According to r2SCAN+U, a disordered solid solution of CaFe$_{0.25}$V$_{0.75}$O$_{3}$ in Pnma has an atomic volume of 10.9 Å^3/atom.

At the r2SCAN+rVV10 level, chromyl fluoride (CrO$_{2}$F$_{2}$) in P2$_{1}$/c shows an atomic volume of 12.2 Å^3/atom. In the lab, it shows a volume of 12.49 Å³/atom (153 K, diffraction).

At the r2SCAN level, YbZn$_{2}$As$_{2}$ in P-3m1 shows an atomic volume of 20.4 Å^3/atom.

According to r2SCAN, Ti$_{3}$O$_{3}$N$_{2}$ in Cmcm has an atomic volume of 11.4 Å^3/atom.

At the r2SCAN level, a disordered solid solution of AgGaSe$_{1.792}$S$_{0.208}$ in I-42d shows an atomic volume of 24.5 Å^3/atom.

At the r2SCAN level, Rh$_{2}$Al$_{9}$ in P2$_{1}$/c shows an atomic volume of 15.9 Å^3/atom. When it is measured, the volume is 16.11 Å³/atom (diffraction).

According to r2SCAN+U, a disordered solid solution of Mg$_{0.375}$Ni$_{0.625}$O in Fm-3m has an atomic volume of 9.2 Å^3/atom.

According to r2SCAN, a disordered solid solution of AgRh$_{0.5}$Ga$_{0.5}$O$_{2}$ in R-3m has an atomic volume of 12.4 Å^3/atom.

At the r2SCAN+U level, a disordered solid solution of NiCoGeO$_{4}$ in Fd-3m shows an atomic volume of 10.2 Å^3/atom.

At the r2SCAN level, a disordered solid solution of Mn$_{0.75}$Sc$_{0.25}$S in Fm-3m shows an atomic volume of 17.4 Å^3/atom.

At the r2SCAN+rVV10 level, Sb2TeSe2 in R3m shows an atomic volume of 29.0 Å^3/atom. In the lab, Sb2TeSe2 (R3m) shows a volume of 28.79 Å³/atom (diffraction).

At the r2SCAN level, ordered ScSe$_{0.25}$S$_{0.75}$ in Cmmm shows an atomic volume of 18.4 Å^3/atom.

According to r2SCAN+rVV10, La$_{2}$GeBrCl in P3m1 has an atomic volume of 31.4 Å^3/atom.

At the r2SCAN level, EuSi$_{2}$O$_{2}$N$_{2}$ in P1 shows an atomic volume of 12.9 Å^3/atom.

According to r2SCAN+rVV10, K$_{2}$Na$_{3}$SiP$_{3}$ in Pnma has an atomic volume of 24.9 Å^3/atom. In experiments on K2Na3SiP3 (Pnma), the volume is 25.05 Å³/atom (diffraction).

According to r2SCAN, Ca2NiO4 in I4/mmm has an atomic volume of 11.3 Å^3/atom.

According to r2SCAN+rVV10, C$_{4}$H$_{6}$Ag$_{2}$Mo$_{4}$N$_{6}$O$_{13}$ in P-1 has an atomic volume of 11.4 Å^3/atom.

According to r2SCAN+U, TiVO$_{3}$ in R3c has an atomic volume of 10.4 Å^3/atom.

At the r2SCAN level, TlAlGeS$_{3}$ in P2$_{1}$/m shows an atomic volume of 22.9 Å^3/atom.

At the r2SCAN level, calcium metavanadate (CaV$_{2}$O$_{6}$) in C2/m shows an atomic volume of 14.2 Å^3/atom.

According to r2SCAN, a disordered solid solution of Mo$_{0.375}$In$_{0.625}$N in P6$_{3}$mc (remark: The cell didn't keep the structure that is given, since its atoms moved up to 1.7 Å from their sites and it was strained by 5%, so its values are those of a distorted form) has an atomic volume of 14.7 Å^3/atom.

According to r2SCAN+rVV10, a disordered solid solution of Cr$_{0.375}$Cd$_{0.625}$Se in P6$_{3}$mc has an atomic volume of 26.6 Å^3/atom.

At the r2SCAN+rVV10 level, NiCoMnSe3 in P21/m shows an atomic volume of 19.0 Å^3/atom.

At the r2SCAN level, a disordered solid solution of B$_{0.077}$Al$_{0.923}$As in F-43m shows an atomic volume of 22.1 Å^3/atom.